Q: What does DFT-r2SCAN give for CeCuGe (P63/mmc) (remark: the magnetic order is undecided)?
A: The net spin moment is 0.34 μB/atom.
In experiments on it, the saturation moment per atom is 0.4 μB (powder, 4.2 K, magnetization to 35 T extrapolated to zero field).

Q: What does DFT-r2SCAN give for Pr3CuSi2 (Pnma) (remark: 4f moments left out)?
A: The net spin moment is 0.30 μB/atom.

Task: estimate the DFT-r2SCAN result for Pb2HfF8 (C2/m).
Answer: net spin moment 0.00 μB/atom

Task: estimate the r2SCAN+rVV10 result for KTlGeTe5 (I4/mcm).
Answer: net spin moment 0.00 μB/atom

Q: What does HSE06+D3 give for CuGa2AsSe2 (Cm)?
A: The net spin moment is 0.00 μB/atom.

Q: What does DFT-HSE06 give for Ba16Cu32O31S (Imm2)?
A: The net spin moment is 0.00 μB/atom.

Q: What does rev-vdW-DF2 give for Ta2PdS6 (C2/m)?
A: The net spin moment is 0.00 μB/atom.

Task: estimate the DFT-r2SCAN result for BaLaMgRuO6 (R3).
Answer: net spin moment 0.00 μB/atom

Q: What does DFT-HSE06 give for Ni15FeSi8O32 (C2/m) (remark: the magnetic order is undecided)?
A: The net spin moment is 0.04 μB/atom.

Q: What does DFT-r2SCAN give for Mn4Fe3Al (C2/m)?
A: The net spin moment is 0.00 μB/atom.

Task: estimate the DFT-r2SCAN result for Y15NiSe16S16 (P1) (remark: the magnetic order is undecided).
Answer: net spin moment 0.02 μB/atom

Q: What does DFT-r2SCAN give for Ca4Mg3H14 (P-62m)?
A: The net spin moment is 0.00 μB/atom.